Calculated properties

PBEsol run on LiAgP2S6 [C2], -1.5% biaxial strain parallel to (010) finished: lattice constant a = 10.91 Å, lattice constant b = 6.939 Å, lattice constant c = 6.507 Å, density = 3.076 g/cm³, mean distance to the nearest neighbour = 2.144 Å, shortest distance from Ag to its first shell of neighbours = 2.586 Å
PBE+U run on Na4Ti3NiO8 [R-3m] finished: lattice constant a = 6.062 Å, lattice constant c = 16.36 Å
PBEsol run on W3CrN4 [C2/m], at 10 GPa finished: lattice constant a = 4.816 Å, lattice constant b = 2.778 Å, lattice constant c = 11.07 Å, density = 14.79 g/cm³, mean distance to the nearest neighbour = 2.102 Å, mean distance from the W site to its 6 nearest neighbours = 2.151 Å
PBE+D3(BJ) run on W2SSe3 [P-6m2] finished: lattice constant a = 3.246 Å, lattice constant c = 25.26 Å, density = 9.171 g/cm³, mean distance to the nearest neighbour = 2.493 Å
PBE run on Mo3Fe3Ge2 [Pmmm] finished: lattice constant a = 3.340 Å, lattice constant b = 4.074 Å, lattice constant c = 8.152 Å, density = 8.992 g/cm³, mean distance to the nearest neighbour = 2.618 Å, shortest distance from Mo to its first shell of neighbours = 2.594 Å
PBE run on LaMn2NiIn6 [Pmmn] finished: lattice constant a = 4.479 Å, lattice constant b = 7.714 Å, lattice constant c = 12.51 Å
PBE run on InBN2 [R3m], under 2 GPa finished: lattice constant a = 3.075 Å, lattice constant c = 15.59 Å, density = 5.998 g/cm³, mean distance to the nearest neighbour = 1.708 Å, shortest distance from In to its first shell of neighbours = 2.080 Å, longest distance from In to its first shell of neighbours = 2.131 Å
PBE+D3(BJ) run on trigonal tellurium, under uniaxial strain of -1% in the [1-100] direction finished: lattice constant a = 4.285 Å, lattice constant c = 5.989 Å, density = 6.631 g/cm³, mean transverse strain = 0.268 %; vs experimental value: unstrained Te (A8, P3121): density 6.2 g/cm³ (293 K); unstrained Te (P3121): a = 4.45, c = 5.91 Å (298 K)
PBEsol run on TaVSe5 [I4mm], under 4.5 GPa finished: lattice constant a = 6.608 Å, lattice constant c = 10.27 Å, density = 4.640 g/cm³, mean distance to the nearest neighbour = 2.270 Å, shortest distance from Ta to its first shell of neighbours = 2.297 Å, longest distance from Ta to its first shell of neighbours = 2.413 Å
PBEsol run on TiPdNi2Si4 [Pm] finished: lattice constant a = 5.671 Å, lattice constant b = 2.964 Å, lattice constant c = 6.367 Å, density = 5.960 g/cm³, mean distance to the nearest neighbour = 2.381 Å, β of the conventional cell = 91.02 °
r2SCAN run on PtBiSb [R3], -1% biaxial strain parallel to (0001) finished: lattice constant a = 9.288 Å, lattice constant c = 11.63 Å, density = 12.05 g/cm³, mean distance to the nearest neighbour = 2.710 Å, shortest distance from Sb to its first shell of neighbours = 2.657 Å, longest distance from Sb to its first shell of neighbours = 2.922 Å
PBE run on magnesium germanium nitride [P3m1], under uniaxial strain of +0.8% in the [0001] direction finished: lattice constant a = 3.240 Å, lattice constant c = 5.461 Å, density = 4.179 g/cm³, mean distance to the nearest neighbour = 1.900 Å, mean transverse strain = -0.143 %; vs experimental value: unstrained MgGeN2 (Pna21): density 4.41 g/cm³ (X-ray density, X-ray powder diffraction)
PBE run on tungsten(IV) sulfide, two-dimensional structure, uniaxially strained by +6% along a shortest lattice vector finished: lattice constant a = 3.392 Å, lattice constant b = 5.686 Å, mean distance to the nearest neighbour = 2.444 Å, height between the outermost atoms = 3.410 Å, shortest distance from W to its first shell of neighbours = 2.421 Å, longest distance from W to its first shell of neighbours = 2.815 Å
PBEsol run on spinel CoNi2S4 [Fd-3m], under 12 GPa finished: lattice constant a = 9.026 Å, density = 5.503 g/cm³, mean distance to the nearest neighbour = 2.092 Å, shortest distance from Co to its first shell of neighbours = 2.047 Å, longest distance from Co to its first shell of neighbours = 2.047 Å, change in volume = -6.812 %; vs experimental value: CoNi2S4 (siegenite, spinel type, Fd-3m) at ambient pressure: a = 9.43 Å
rev-vdW-DF2 run on Sn2AsI [Pmc2_1], under uniaxial strain of -1.6% in the [001] direction finished: lattice constant a = 4.229 Å, lattice constant b = 4.975 Å, lattice constant c = 11.93 Å, density = 5.810 g/cm³, mean distance to the nearest neighbour = 2.823 Å, shortest distance from As to its first shell of neighbours = 2.650 Å
r2SCAN run on TiMoC2 [R-3m], under uniaxial strain of -1.2% in the [0001] direction finished: lattice constant a = 3.064 Å, lattice constant c = 14.97 Å, density = 6.871 g/cm³, mean distance to the nearest neighbour = 2.160 Å, shortest distance from C to its first shell of neighbours = 2.155 Å, longest distance from C to its first shell of neighbours = 2.174 Å
PBEsol run on Cs3Rb [Fm-3m], -2% biaxial strain parallel to (111) finished: lattice constant a = 11.64 Å, density = 2.041 g/cm³, mean distance to the nearest neighbour = 5.005 Å, shortest distance from Cs to its first shell of neighbours = 5.004 Å, longest distance from Cs to its first shell of neighbours = 5.146 Å, strain normal to the (111) plane = 0.903 %
r2SCAN run on CuPt-ordered In2PAs, +1.5% biaxial strain parallel to (10-10) finished: lattice constant a = 4.229 Å, lattice constant c = 21.13 Å, density = 5.045 g/cm³, mean distance to the nearest neighbour = 2.595 Å, shortest distance from As to its first shell of neighbours = 2.627 Å, longest distance from As to its first shell of neighbours = 2.668 Å
r2SCAN run on BaAu5 [P6/mmm], +4.5% uniaxial strain along [1-100] finished: lattice constant a = 5.999 Å, density = 13.80 g/cm³, mean distance to the nearest neighbour = 2.899 Å, shortest distance from Au to its first shell of neighbours = 2.804 Å, longest distance from Au to its first shell of neighbours = 2.999 Å, mean transverse strain = -1.658 %; vs experimental value: unstrained BaAu5 (CaZn5 type, P6/mmm): a = 5.69, c = 4.54 Å
PBE+U run on BeCoCrO4 [Pnma] finished: lattice constant a = 9.821 Å, lattice constant b = 5.648 Å, lattice constant c = 4.512 Å
PBE run on BST 50/50 [R3m], -1% biaxial strain parallel to (0001) finished: lattice constant a = 5.601 Å, lattice constant c = 14.01 Å, density = 5.454 g/cm³, mean distance to the nearest neighbour = 2.051 Å, shortest distance from Ti to its first shell of neighbours = 1.881 Å, longest distance from Ti to its first shell of neighbours = 1.883 Å
PBEsol run on BaCrSb2 [I4/mmm], under uniaxial strain of -0.75% in the [001] direction finished: lattice constant a = 4.319 Å, lattice constant c = 24.39 Å, density = 6.317 g/cm³, mean distance to the nearest neighbour = 2.979 Å, shortest distance from Cr to its first shell of neighbours = 2.693 Å, longest distance from Cr to its first shell of neighbours = 3.054 Å
PBE run on RuCo2NiSi8 [R3m] finished: lattice constant a = 3.808 Å, lattice constant c = 38.67 Å, density = 5.152 g/cm³, mean distance to the nearest neighbour = 2.317 Å
PBE run on Sm2Mn2Pb [P4/mbm] finished: lattice constant a = 7.583 Å, lattice constant c = 4.138 Å
PBEsol run on AgLiSb2F12 [R-3m], under 10 GPa finished: lattice constant a = 5.227 Å, lattice constant c = 29.40 Å, density = 4.198 g/cm³, mean distance to the nearest neighbour = 1.881 Å, shortest distance from F to its first shell of neighbours = 1.831 Å, longest distance from F to its first shell of neighbours = 1.886 Å
PBEsol run on Ta2NS [Amm2], -2.4% uniaxial strain along [010] finished: lattice constant a = 5.952 Å, lattice constant b = 8.940 Å, lattice constant c = 6.144 Å, density = 12.43 g/cm³, mean distance to the nearest neighbour = 2.160 Å, shortest distance from N to its first shell of neighbours = 1.982 Å
PBEsol run on Fe3Ni2 [P4/mmm] finished: lattice constant a = 2.443 Å, lattice constant c = 18.11 Å, density = 8.754 g/cm³, mean distance to the nearest neighbour = 2.443 Å, shortest distance from Fe to its first shell of neighbours = 2.443 Å, longest distance from Fe to its first shell of neighbours = 2.582 Å
PBE run on MgZn7O8 [Pm], under uniaxial strain of -1.6% in the [010] direction finished: lattice constant a = 5.717 Å, lattice constant b = 3.233 Å, lattice constant c = 10.60 Å, density = 5.170 g/cm³, mean distance to the nearest neighbour = 1.992 Å, shortest distance from Mg to its first shell of neighbours = 1.975 Å
r2SCAN run on geikielite (magnesium titanium trioxide), under 2.5 GPa finished: lattice constant a = 5.036 Å, lattice constant c = 13.78 Å, density = 3.956 g/cm³, mean distance to the nearest neighbour = 1.900 Å, mean distance from the Ti site to its 6 nearest neighbours = 1.979 Å; vs experimental value: MgTiO3 (R-3) at ambient pressure: density 3.91 g/cm³ (single crystal, synthetic crystals, specific gravity); MgTiO3 (ilmenite, R-3) at ambient pressure: a = 5.054, c = 13.898 Å (ceramic, hexagonal setting, X-ray diffraction)
rev-vdW-DF2 run on alpha-PbO [P4/nmm], +2.25% biaxial strain in the (001) plane finished: lattice constant a = 4.123 Å, lattice constant c = 4.854 Å, density = 8.982 g/cm³, mean distance to the nearest neighbour = 2.362 Å, shortest distance from Pb to its first shell of neighbours = 2.362 Å, longest distance from Pb to its first shell of neighbours = 2.362 Å; vs experimental value: unstrained PbO (litharge, P4/nmm): density 9.14 g/cm³; unstrained PbO (tetragonal, P4/nmm): a = 3.98, c = 5.02 Å
PBE+D3(BJ) run on TaWS4 [P-6m2] finished: lattice constant a = 3.227 Å, lattice constant c = 12.04 Å, density = 7.542 g/cm³, mean distance to the nearest neighbour = 2.436 Å, shortest distance from Ta to its first shell of neighbours = 2.450 Å, longest distance from Ta to its first shell of neighbours = 2.450 Å
PBE run on HfWSbP [Imm2] finished: lattice constant a = 3.424 Å, lattice constant b = 3.654 Å, lattice constant c = 12.08 Å, density = 11.31 g/cm³, mean distance to the nearest neighbour = 2.585 Å, shortest distance from Sb to its first shell of neighbours = 2.766 Å